{"compound": "hexagonal Si3 Y5", "space_group": "P6₃/mcm", "system": "(0001) face", "observed": "Si3 Y5 (P63/mcm): work function = 3.5 eV", "method": "r²SCAN", "work function Φ [eV]": 2.35}
{"compound": "P-6m2 InSe(0001) on P4mm BaTiO3(100)", "method": "r²SCAN+rVV10", "W_sep [J m-2]": 0.336, "shortest distance across the interface [Å]": 3.07, "interface dipole [eV]": -0.238}
{"compound": "bcc K(111) on rhombohedral RbLaO₂(0001), coincidence cell 2", "method": "r²SCAN+rVV10", "remark": "this method failed a lab check: work of separation", "W_sep [J m-2]": 0.575}
{"compound": "cubic ZnGa₂O₄(111) on rhombohedral Al₄C₃(0001)", "method": "r²SCAN+rVV10", "W_sep [J m-2]": 2.07, "shortest distance across the interface [Å]": 1.90, "interface dipole [eV]": -0.299}
{"compound": "rhombohedral CuRhO₂(01-12) on hexagonal MoTe₂(0001)", "method": "r²SCAN+rVV10", "W_sep [J m-2]": 0.917, "shortest distance across the interface [Å]": 2.62, "interface dipole [eV]": 0.444}
{"compound": "Fm-3m BaTe(100) on Pm-3m RbCaF3(100)", "method": "r²SCAN+rVV10", "W_sep [J m-2]": 0.471, "shortest distance across the interface [Å]": 2.82, "interface dipole [eV]": 1.38}
{"compound": "rhombohedral NaHF₂(01-12)/cubic BaSnO₃(110) heterostructure", "method": "r²SCAN+rVV10 with HSE06 band edges", "valence band offset (NaHF₂ relative to BaSnO₃) [eV]": -3.59, "conduction band offset (NaHF₂ relative to BaSnO₃) [eV]": 3.24}
{"compound": "tetragonal AgAlSe₂(103) covered by hexagonal Ta₂AlC(0001)", "method": "r²SCAN+rVV10 with HSE06 band edges", "remark": "this method failed a lab check: a barrier's change between two metals on one substrate", "n-type Schottky barrier height [eV]": 1.11, "p-type Schottky barrier height [eV]": 1.20}